{"compound": "Zr4ZnGa", "space_group": "P4/mcc", "method": "PBEsol", "energy of formation [eV/atom]": -0.34}
{"compound": "Mg2CuAl", "space_group": "P4mm", "method": "WC", "remark": "doubtful: it includes the strain energy of another functional's geometry", "energy of formation [eV/atom]": -0.06}
{"compound": "Al2SiTe", "space_group": "I-42d", "method": "optB88-vdW", "remark": "doubtful: it includes the strain energy of another functional's geometry", "energy of formation [eV/atom]": -0.28}
{"compound": "Nb3MoCu2Al6", "space_group": "P3m1", "method": "r²SCAN", "energy of formation [eV/atom]": -0.43}
{"compound": "SrBe2P2", "space_group": "I4/mmm", "method": "PET-MAD-S 1.6+D3(BJ) (machine-learned potential)", "energy of formation [eV/atom]": -0.87}
{"compound": "ordered Sn0.4Ge0.6Te", "space_group": "Cm", "method": "vdW-DF-cx", "remark": "doubtful: it includes the strain energy of another functional's geometry", "energy of formation [eV/atom]": -0.19}
{"compound": "ordered GaSe0.5S0.5", "space_group": "R3m", "method": "SevenNet-0+D3(BJ) (machine-learned potential)", "energy of formation [eV/atom]": -0.64}
{"compound": "chalcostibite CuSbS2", "method": "PET-MAD-S 1.6 (machine-learned potential)", "energy of formation [eV/atom]": -0.34, "observed": "formation enthalpy = -127 kJ/mol, or -0.329 eV per atom (at 298 K, by electromotive force measurements)"}